Calculated properties

HfZrS4 (P21/m) by HSE06@PBE -> calculated Eg (direct) 1.928 eV
tetragonal Ba₂TaRuO₆ (barium tantalum ruthenium oxide) (No. 123) by MACE-MPA-0 (machine-learned potential) -> lowest q = 0 optical phonon frequency ν_opt (minus sign if imaginary) 87.10 cm-1
monoclinic ScGaO₃ (scandium gallium oxide) (No. 12) by DFT (PBE) -> ρ 4.738 g cm⁻³, average nearest-neighbor distance ⟨dNN⟩ 1.971 Å, unit cell dimension a 11.19 Å, b-axis lattice constant 3.113 Å, c-axis length 6.789 Å, lattice angle β of the conventional cell 105.4 deg
hexagonal TaVC₂ (tantalum vanadium carbide) (No. 186) by DFT (PBEsol) -> mean atomic volume 12.0 A^3/atom
monoclinic manganese thiochromite (No. 12) by DFT (PBEsol) -> net spin moment 0.16 μB/atom; vs expt.: MnCr2S4 (spinel, Fd-3m): saturation moment per atom = 0.181 μB (4.2 K, at 10 kOe)
monoclinic ordered Cd₀.₇₅Zn₀.₂₅S (No. 8), +1.2% axial strain in the [100] direction by r2SCAN meta-GGA -> calculated Eg (direct) 1.696 eV
tetragonal AlInMnNi intermetallic (No. 123), (001) biaxial strain, ε∥ = +3%, ε⊥ = 0 by DFT-LDA -> density of states within about 0.2 eV of the Fermi energy 0.584 states/eV per atom, spin polarisation of the electronic states near the Fermi level -3.52 %, maximum site-projected spin moment 2.549 μB, total energy per atom referenced to zero strain 22.50 meV per atom, average in-plane stress (σxx + σyy)/2 (tensile > 0) 7.964 GPa
orthorhombic ordered Mo₀.₇₅W₀.₂₅S₂ (No. 44) by PET-OMat-S+D3(BJ) (machine-learned potential) (remark: without LO-TO splitting) -> highest phonon wavenumber at q = 0 (without LO–TO splitting) 460 cm-1
monoclinic Ta₃Mo₄ intermetallic (No. 12) by r2SCAN meta-GGA -> density of states within about 0.2 eV of the Fermi energy 0.461 states/eV per atom
hexagonal InCuAl₂O₄ (indium copper aluminum oxide) (No. 187) by r2SCAN meta-GGA (remark: without LO-TO splitting) -> highest phonon wavenumber at q = 0 (without LO–TO splitting) 822 cm-1
cubic SrTiO3 (Pm-3m), +1.5% biaxial strain in the (001) plane by r2SCAN meta-GGA -> calculated energy band gap 2.19 eV; vs expt.: unstrained SrTiO3 (perovskite, Pm-3m): band gap = 3.25 eV (indirect)
GaAl2BN4 (Pmm2), at 8 GPa by rev-vdW-DF2 -> mean atomic volume 11.4 A^3/atom
tetragonal ordered Sc₀.₈Al₀.₂N (No. 139) by PET-OMAD-S (machine-learned potential) -> mean atomic volume 10.7 A^3/atom
tungsten disulfide, isolated sheet, biaxial strain ε∥ = +1% by HSE06 hybrid DFT -> calculated energy band gap 2.26 eV
monoclinic Ge₄SSeTe₂ (No. 6), -0.5% equibiaxial strain in (010) by DFT (PBEsol) (remark: doubtful: the gap is so narrow that the bands may be crossed or inverted) -> calculated energy band gap 0.05 eV
IrRh3 (P-6m2) by DFT (PBEsol) -> total density of states (TDOS) at EF 1.269 states/eV per atom
rutile-type nickel fluoride by PBE+U -> mean atomic volume 11.4 A^3/atom; vs expt.: volume = 11.11 Å³/atom (diffraction)
trigonal PbZrNAs (No. 156), under 1 GPa pressure by rev-vdW-DF2 -> mean atomic volume 22.0 A^3/atom
hexagonal Fe₃Sn intermetallic (No. 194), FM spin arrangement by PW91 -> density of states within about 0.2 eV of the Fermi energy 0.647 states/eV per atom, spin polarisation of the electronic states near the Fermi level -4.36 %, maximum site-projected spin moment 2.233 μB; vs expt.: Fe3Sn (P63/mmc): ordered moment = 2.27 μB (single crystal, for Fe, 2 K, SQUID saturation magnetisation per Fe)
orthorhombic TaTi₃Si₂Ge₂ (No. 47), +3% axial strain in the [010] direction by r2SCAN meta-GGA -> density of states within about 0.2 eV of the Fermi energy 0.535 states/eV per atom, total energy per atom referenced to zero strain 5.218 meV per atom, uniaxial stress (tension positive) 3.674 GPa
orthorhombic PAsO₄ (No. 62), -2.4% equibiaxial strain in (001) by MACE-MPA-0+D3(BJ) (machine-learned potential) -> total energy per atom referenced to zero strain 4.274 meV per atom, average in-plane stress (σxx + σyy)/2 (tensile > 0) -2.447 GPa
hexagonal boron nitride, -1% axial strain in the [11-20] direction by rev-vdW-DF2 -> average lateral strain 0.084 %
trigonal Cu₄SSeTe₂ (No. 156) by DFT (PBE) -> enthalpy of formation -0.08 eV/atom
CuAu-ordered Ga₀.₅Al₀.₅N by r2SCAN meta-GGA -> mean atomic volume 10.9 A^3/atom
orthorhombic InGaAl₃P₅ (indium gallium aluminum phosphide) (No. 44), -2.4% equibiaxial strain in (010) by PBE+D4 -> electron band mass 0.37 m_0
cubic K₂RbBiI₆ (potassium rubidium bismuth iodide) (No. 225) by PBE0 -> calculated Eg (direct) 4.269 eV
hexagonal ZrMoS₄ (zirconium molybdenum sulfide) (No. 187) by GFN1-xTB (tight binding) (remark: doubtful: it relaxed to a cell whose proportions differ from the given one's by over 8%) -> calculated energy band gap 0.44 eV
SnGe2Si2 (Cm) by r2SCAN meta-GGA -> mean atomic volume 23.8 A^3/atom
trigonal MgCdZn₂S₄ (magnesium cadmium zinc sulfide) (No. 156), +1.5% equibiaxial strain in (0001) by mBJ -> electron band mass 0.29 m_0
Cd2Zn6SeS5Te2 (Cmm2), +2% biaxial strain in the (001) plane by PBE+D3 -> harmonic average of the effective mass of holes over crystal directions 0.284 m_0
α-cesium lead iodide by r2SCAN+rVV10 -> mean atomic volume 49.8 A^3/atom; vs expt.: CsPbI3 (Pnma): volume = 47.46 Å³/atom (295 K, diffraction)
tetragonal ZrMoC₂ (zirconium molybdenum carbide) (No. 123), (001) biaxial strain, ε∥ = +1.5%, ε⊥ = 0 by r2SCAN meta-GGA -> density of states within about 0.2 eV of the Fermi energy 0.427 states/eV per atom, average vF 6.340 10⁵ m/s, average in-plane stress (σxx + σyy)/2 (tensile > 0) 9.661 GPa